DFT results

Q: What does r2SCAN give for Ga7Te10 (R32, no. 155) (pressure: 8 GPa)?
A: The computed energy gap is 0.93 eV.

Q: What does r2SCAN give for wurtzite SZn (P63mc, no. 186) (initialized in the wurtzite phase)?
A: The average volume per atom is 19.6 Å3/atom.
When it is measured, the volume is 19.81 Å³/atom (diffraction).